{"compound": "Ni2Pd7SbSn2", "space_group": "P-3m1", "system": "at 4 GPa", "method": "PBEsol", "volume [Å³ per atom]": 14.8}
{"compound": "In9Ni5Pd", "space_group": "P31m", "method": "PBEsol", "volume [Å³ per atom]": 17.7}
{"compound": "mercury sulfide", "space_group": "P3121", "experiment": "volume 23.55 Å³/atom (diffraction)", "method": "LDA", "volume [Å³ per atom]": 20.1}
{"compound": "wolframite-type nickel molybdate", "system": "at 20 GPa", "method": "r2SCAN", "volume [Å³ per atom]": 9.6}
{"compound": "BiPW", "space_group": "I4/mmm", "method": "r2SCAN+rVV10", "volume [Å³ per atom]": 20.3}
{"compound": "FeIr2", "space_group": "Fmmm", "method": "WC", "volume [Å³ per atom]": 13.1}
{"compound": "Y2AsSb", "space_group": "P4/mmm", "method": "PBEsol", "volume [Å³ per atom]": 26.3}
{"compound": "F2PtSSe5", "space_group": "P1", "method": "r2SCAN+rVV10", "volume [Å³ per atom]": 22.0}